Simulation summary

At the DFT-PBEsol level, tetragonal AlInSe2 (space group No. 140) shows a density of 5.222 g/cm^3, a mean nearest-neighbour distance of 2.770 angstrom, a lattice parameter along the a axis of 7.611 angstrom, a c-axis lattice parameter of 6.582 angstrom and a mean Al-site bond distance (CN = 10) of 3.235 angstrom.
According to PBE+D3(BJ), cubic LaIn3 (space group No. 221) (+4.5% [110] uniaxial strain, lateral dimensions fixed) has a mean density of states in a window of roughly ±0.2 eV centred on E_F of 0.528 states/eV per atom, an average Fermi velocity of 5.750 10⁵ m/s and a tension-positive uniaxial stress of 3.696 GPa.
At the DFT-PBEsol level, HgZnS2 (space group R3m) shows a formation energy of -0.46 eV/atom.
At the DFT-PBEsol level, rocksalt PbSe (space group No. 225) shows a computed energy band gap of 0.17 eV. In the lab, it shows a band gap of 0.27 eV (approximate).
According to DFT-PBE, hexagonal VAs (space group No. 194) has a mean density of states in a window of roughly ±0.2 eV centred on E_F of 0.730 states/eV per atom and an average Fermi velocity of 2.064 10⁵ m/s.
According to DFT (r2SCAN), hexagonal NbP (space group No. 187) has a minimum optical phonon frequency ω_min at the Γ point (imaginary modes negative) of 312.5 cm⁻¹.
At the DFT (LDA) level, AlB2-type ScB2 (space group No. 191) shows a volume of 9.6 Å3/atom. Measurements on ScB2 (P6/mmm) find a volume of 10.08 Å³/atom (diffraction).
At the GFN1-xTB (tight binding) level, α-Ti (-2.4% biaxial strain parallel to (0001), zero out-of-plane strain) shows a minimum optical phonon frequency ω_min at the Γ point (imaginary modes negative) of 152.7 cm⁻¹.